lanthanum rhodium germanide (La₂Rh₃Ge) (space group R3̄m, no. 166), -4.5% biaxial strain in the (0001) plane, other dimensions held by WC -> calculated band gap Eg 0.00 eV
zirconium titanium vanadium nitride (ZrTiVN₃) (space group Imm2, no. 44) by DFT (PBEsol) -> calculated band gap Eg 0.00 eV
CdZn3Te3Se (space group Pmm2) by HSE06 hybrid DFT -> calculated band gap Eg 1.60 eV
chalcopyrite AGSe by r2SCAN meta-GGA -> calculated band gap Eg 0.84 eV; vs experimental value: band gap 1.76 eV (single crystal, 295 K, optical absorption edge)
intermetallic Ti₄Fe (space group I4/m, no. 87), +1.6% biaxial strain in the (001) plane by HSEsol -> calculated band gap Eg 0.00 eV
D022 Pd₃In, +2.25% uniaxial strain along [110], other dimensions held by HSE06 hybrid DFT -> calculated band gap Eg 0.00 eV
Al₂SeSBr₂ (space group P1̄, no. 2) by optB88-vdW -> calculated band gap Eg 3.26 eV
Sr₂MgTeO₆ (space group C2/m, no. 12) by LC-ωPBE+SOC -> calculated band gap Eg 10.25 eV
rubidium yttrium sulfide (RbYS₂) (space group R3̄m, no. 166) by r2SCAN meta-GGA -> calculated band gap Eg 2.67 eV; vs experimental value: RbYS2 (R-3m): band gap 4.04 eV (doped, band edge in photoluminescence excitation)
BaSrF₂Br₂ (space group P4mm, no. 99) by DFT (PBEsol) -> calculated band gap Eg 4.68 eV
mercury tin zinc selenide (HgSn₂ZnSe₄) (space group C2/m, no. 12) by SOGGA -> calculated band gap Eg 0.00 eV
magnesium beryllium telluride (MgBe₂Te₃) (space group Cc, no. 9) by HSE06 hybrid DFT -> calculated band gap Eg 2.80 eV
orthorhombic potassium cyanide (space group Pmmn, no. 59), +4.5% shear strain between [001] and [100] by HLE17 -> calculated band gap Eg 6.40 eV
lithium lanthanum sulfide (LiLaS₂) (space group P3̄m1, no. 164), on the lattice of LiYS2 by TASK -> calculated band gap Eg 2.72 eV
intermetallic Mn₂Fe₇ (space group P3̄1m, no. 162) by PBEsol+DMFT (remark: not the ground state) -> calculated band gap Eg 0.00 eV
ZrVSe₂Te₂ (space group P3m1, no. 156) by HSE06 hybrid DFT -> calculated band gap Eg 0.00 eV
Ag2In (space group Cmcm), +0.75% biaxial strain in the (001) plane by HISS -> calculated band gap Eg 0.00 eV
rhodium platinum silicide (RhPtSi) (space group F4̄3m, no. 216) by DFT-LDA -> calculated band gap Eg 0.00 eV
gallium vanadate (GaVO₄) (space group Cmcm, no. 63) by HSE06 hybrid DFT -> calculated band gap Eg 4.88 eV
magnesium mercury zinc selenide (Mg₂HgZn₃Se₆) (space group P3m1, no. 156) by DFT (PBEsol) -> calculated band gap Eg 0.46 eV
h-magnesia (space group P6₃/mmc, no. 194), at 4 GPa by r²SCAN0 -> calculated band gap Eg 6.35 eV; vs experimental value: MgO (rock-salt, Fm-3m) at ambient pressure: band gap 7.8 eV (approximate)
intermetallic ScMo₅ (space group C2/m, no. 12), at 6 GPa by DFT (PBEsol) -> calculated band gap Eg 0.00 eV
BaAl₂Te₂Se₂ (space group Pnc2, no. 30) by PBE0 -> calculated band gap Eg 3.76 eV
SrBi2O4 (space group C2/m), +1% uniaxial strain along [001] by HSE06+D3(BJ) -> calculated band gap Eg 3.74 eV